BaGaGeH (P3m1), (11-20) biaxial strain, ε = +1.5% by PET-OMat-S (machine-learned potential) → mean atomic volume 22.3 Å3/atom
Mo2SeTe3 (P3m1), uniaxial [0001] strain of -3% by optB88-vdW → computed minimum direct band gap 0.766 eV
NaSnP (P6_3mc) by PBE+D3(BJ) → formation energy from the elements -0.34 eV per atom
AuGaTe2 (R-3m), 1 GPa by PBE+D3 → density of states N(E) averaged over approximately EF ± 0.2 eV 0.489 states/eV per atom, mean carrier speed at the Fermi energy 8.610 10⁵ m/s
GeNbAsO6 (P312) by HSE06@PBE → computed minimum direct band gap 2.158 eV
cubic BaSnO3 (Pm-3m), +1% uniaxial strain along [111], other dimensions held by GW (G0W0 from PBE) → computed minimum direct band gap 2.399 eV; vs experiment: unstrained BaSnO3 (cubic perovskite, Pm-3m): smallest direct gap 3.1 eV (single crystal, optical transmission)
CaF2-type NiSi2, under biaxial strain of +3% in the (001) plane, other dimensions fixed by PET-MAD-S 1.6 (machine-learned potential) (remark: without LO-TO splitting) → highest optical phonon frequency at Γ 313 cm-1
HfS3 (P2_1/m) by GW (G0W0 from PBE) → computed bandgap energy 1.86 eV; vs experiment: band gap 2.45 eV (monoclinic P2_1/m, single crystal, UV-VIS absorption)
In2GaAlO6 (R3), uniaxial [1-100] strain of -2.25% by PBEsol → avg. transverse strain εT 0.754 %
In2BAs3 (P3m1), uniaxial [0001] strain of +0.5% by PBEsol → avg. transverse strain εT -0.148 %
LaAlSi (I4_1md), under biaxial strain of +2.4% in the (001) plane, other dimensions fixed by LDA → average nearest-neighbor distance 2.707 Å, min. La–1NN distance 3.244 Å, d_max from La to its first coordination shell 3.309 Å
HfPtSe4 (P2/m) by HSE06 → computed bandgap energy 0.56 eV